First-principles data

According to DFT-HSE06, Mg3Si2Se6 (P-31c, trigonal) has a calculated minimum vertical gap between the valence and conduction bands of 3.43 eV and a calculated band gap in the presence of spin-orbit coupling of 3.18 eV.
At the DFT-HSE06 level, AgSnF6 (P-1) shows a calculated minimum vertical gap between the valence and conduction bands of 2.97 eV.
At the DFT-HSE06 level, MgB12C2 (C2/c, monoclinic) shows a calculated minimum vertical gap between the valence and conduction bands of 3.47 eV.
According to DFT-HSE06, Zn(OH)Cl (Pbca) has a calculated minimum vertical gap between the valence and conduction bands of 5.34 eV.
At the DFT-r2SCAN level, KBaZrSbO6 (P4/mmm, tetragonal) shows a calculated minimum vertical gap between the valence and conduction bands of 2.96 eV.
At the DFT-HSE06 level, CuScS2 (copper scandium sulfide) (P3m1, trigonal) shows a calculated minimum vertical gap between the valence and conduction bands of 2.68 eV. When CuScS2 (P3m1) is measured, the smallest direct gap is 2.3 eV (optical absorption).
According to DFT-HSE06, Sr12RuGe3H6O4 (Im-3, cubic) has a calculated minimum vertical gap between the valence and conduction bands of 0.95 eV and a calculated band gap in the presence of spin-orbit coupling of 0.90 eV.
According to DFT-r2SCAN, B2SO6 (P21/c) has a calculated minimum vertical gap between the valence and conduction bands of 7.12 eV.